Simulation summary

At the r²SCAN+rVV10 level, Ti2RuBeP2 (space group #26) shows a formation energy of -1.0 eV/atom. At the r²SCAN+rVV10 level, Ra2ZnAs2 (space group #72) shows a formation energy of -1.0 eV/atom. At the r²SCAN+rVV10 level, NaTlS (space group #11) shows a formation energy of -0.8 eV/atom. At the DFT-r2SCAN level, Fe2NiPt (space group #123) shows a formation energy of -0.2 eV/atom. According to r²SCAN+rVV10, Ag3FeCl6 (space group #162) has a formation energy of -0.8 eV/atom. According to r²SCAN+U+rVV10, cubic perovskite TlMnCl3 (space group #221) has a formation energy of -1.5 eV/atom. At the DFT-r2SCAN level, Mo3S3Br (space group #148) shows a formation energy of -0.8 eV/atom. According to r²SCAN+rVV10, spinel CdGa2O4 (space group Fd-3m) has a formation energy of -1.9 eV/atom. Measurements on it find a formation enthalpy of -1356 kJ/mol (298 K, Kubaschewski's thermochemical tables). At the DFT-r2SCAN level, Ba2YGaO5 (space group #74) shows a formation energy of -3.0 eV/atom. According to r²SCAN+rVV10, HgPo (space group #152) has a formation energy of 0.0 eV/atom. At the DFT-r2SCAN level, KNp2O7 (space group #63) shows a formation energy of -2.6 eV/atom. At the r²SCAN+U level, Ni6Pa2O11 (space group #139) shows a formation energy of -2.2 eV/atom. According to DFT-r2SCAN, NdFe4Sb12 (space group Im-3) has a formation energy of -0.1 eV/atom. At the DFT-HSE06 level, BaAgTiRuO6 (space group #216) shows a formation energy of -1.9 eV/atom. According to r²SCAN+rVV10, MnFeSe2 (space group #8) has a formation energy of -0.6 eV/atom. According to DFT-PBE, Ba2TiO4 (space group #12) has a formation energy of -3.0 eV/atom. When Ba2TiO4 (P21/c) is measured, the formation enthalpy is -2243 kJ/mol, or -3.321 eV per atom. According to DFT-r2SCAN, BaHgSn (space group #187) has a formation energy of -0.7 eV/atom. According to DFT-r2SCAN, Rb5Co2S6 (space group C2/m) has a formation energy of -1.0 eV/atom. According to DFT-PBE, Gd2Mg2PdAg3 (space group #224) has a formation energy of -0.4 eV/atom. According to r²SCAN+rVV10, HgSc2Se4 (space group #2) has a formation energy of -1.4 eV/atom. At the DFT-r2SCAN level, La2InAs (space group #63) shows a formation energy of -1.2 eV/atom. According to DFT-PBE, NaGd2BS5 (space group I4/mcm) has a formation energy of -1.4 eV/atom. At the DFT-r2SCAN level, tetragonal spinel MnV2O4 (space group #141) shows a formation energy of -2.5 eV/atom. At the r²SCAN+rVV10 level, ZrICl2 (space group Pmmn) shows a formation energy of -1.8 eV/atom.